Computed values

trigonal CsAgHfF₆ in P312 | PET-MAD-S 1.6 (machine-learned potential) | elastic constant C44 10.77 GPa | Poisson's ratio (Hill average) 0.377 | longitudinal speed of sound in a polycrystal 2.651 km/s | transverse speed of sound in a polycrystal 1.177 km/s | elastic Debye temperature 141.6 K
B20 PdAl | HSE12s+SOC | lowest optical phonon at the zone centre (negative if imaginary) 125.7 cm⁻¹
rutile tin dioxide in P4₂/mnm, uniaxial strain ∥ [100]: +2.4% | DSH | calculated smallest direct gap 4.055 eV; vs measured: SnO2 (P42/mnm): band gap 3.5 eV (n-type electrode)
tetragonal RbNaLi₂Se₂ in P4mm | DFT-PBEsol | electron effective mass 0.26 electron masses
Ti2Ru3PtAl2 in I-4m2 | DFT-PBEsol | volume 13.8 Å³ per atom
monoclinic Mo₃S₃Se₂Te in Cm, -0.75% (001) biaxial strain | rVV10 (remark: without LO-TO splitting) | highest zone-center phonon 402 cm⁻¹
tetragonal Ba₂SbBr in P4/mmm | DFT-HSE06 (remark: doubtful) | calculated band gap 0.30 eV
trigonal ZrSn₂S₄Se₂ in P3m1, ε = +3% along [112̄0], all other strain components zero | MACE-MPA-0+D3(BJ) (machine-learned potential) | lowest optical phonon at the zone centre (negative if imaginary) 20.51 cm⁻¹
triclinic PbB₂ZrS₃O₃ in P1 | DFT-PBEsol | lowest optical phonon at the zone centre (negative if imaginary) 55.38 cm⁻¹ | mean electronic relative permittivity 6.353 | long-wavelength refractive index (mean over directions) 2.521
monoclinic Ag₂Ga₂S₃Te in C2, -1.5% (010) biaxial strain | revPBE0 | calculated band gap 2.63 eV
RbLiZrF6 in P312 | DFT-r2SCAN (remark: without LO-TO splitting) | highest zone-center phonon 576 cm⁻¹
monoclinic In₂BNAs₂ in Cm | AM05 | density of states within about 0.2 eV of the Fermi level 0.084 states/eV per atom
rhombohedral HfHgTe₂ in R3̄m | optB88-vdW | density of states within about 0.2 eV of the Fermi level 0.203 states/eV per atom | mean Fermi velocity 4.358 10⁵ m/s
rhombohedral MoSiC₂ in R3m | DFT-PBEsol | bulk modulus 223 GPa
monoclinic titanium tritelluride in P2₁/m | rVV10 | density of states within about 0.2 eV of the Fermi level 0.393 states/eV per atom
MoCr7 in I4/mmm, +2% biaxial strain in the (001) plane, other dimensions held | DFT-HSE06 | calculated band gap 0.00 eV
Cd2ZnSeTe2 in Imm2 | DFT-r2SCAN | electron effective mass 0.10 electron masses
cubic Laves phase TiCr₂, +1.5% (001) biaxial strain | DFT-PBEsol | volume 13.2 Å³ per atom; vs measured: unstrained TiCr2 (P63/mmc): volume 14.05 Å³/atom (diffraction)
Ta4CO3 in Pm-3m | SevenNet-0 (machine-learned potential) (remark: doubtful: the cell and its end members may not have kept one structure) | energy of mixing from TaC and TaO in the Fm-3m structure -53.78 meV/atom
monoclinic lead metaniobate in C2/m, -3% (001) biaxial strain | DFT-r2SCAN | volume 14.4 Å³ per atom; vs measured: unstrained PbNb2O6 (R3m): volume 13.62 Å³/atom (diffraction)
Hg2Zn3S5 in R3m | Stillinger-Weber (force field) | lowest optical phonon at the zone centre (negative if imaginary) 33.72 cm⁻¹
monoclinic GaBP₂ in Cm | r2SCAN+D3(BJ) | volume 15.3 Å³ per atom
triclinic MgCdSi₂Sb₃P in P1 | PET-OMat-S (machine-learned potential) | formation energy -0.04 eV per atom
rock-salt lead selenide in Fm3̄m, -2.4% (110) biaxial strain | PET-OMAD-S (machine-learned potential) | energy relative to the unstrained cell 8.895 meV/atom | mean in-plane stress, positive in tension -2.178 GPa